| Compound | Space group | Case | Method | Cell volume per atom [Å³ per atom] | lab value |
|---|---|---|---|---|---|
| InHg3O2 | Pmma | - | MACE-MPA-0 (machine-learned potential) | 21.8 | - |
| Gd-Y-Ni-Ga compound GdY2Ni3Ga | Cmcm | - | PBE+U | 19.2 | - |
| L12 Au3Ni | - | - | DFT-PBEsol | 15.7 | - |
| In2PAs | R3m | +3% strain applied along the [11-20] axis | DFT-PBEsol | 27.1 | - |
| InAlN2 | R3m | at 8 GPa | DFT-PBE | 12.6 | - |
| MgS | P63mc | -2.25% biaxial strain in the (11-20) plane | DFT-PBEsol | 22.1 | unstrained MgS (Fm-3m): volume = 17.61 Å³/atom (diffraction) |
| potassium tantalum niobium oxide (K2TaNbO6) | R3m | - | DFT (LDA) | 12.4 | - |
| Fe5CuSe6 | R-3 | - | DFT-PBE | 16.1 | - |
| sodium copper iodide (Na3CuI4) | R-3m | P = 1.5 GPa | MACE-MPA-0 (machine-learned potential) | 29.5 | - |
| Pt4Ni2CuAgAl8 | Imm2 | (001)-plane biaxial strain: +2% | PET-OMat-S (machine-learned potential) | 14.3 | - |
| palladium lead sulfide (Pd3Pb2S2) | R-3m | +1% strain applied along the [11-20] axis | DFT-PBE | 21.7 | - |
| Be | P6_3/mmc | - | PET-OMat-S (machine-learned potential) | 7.8 | volume = 8.11 Å³/atom (diffraction) |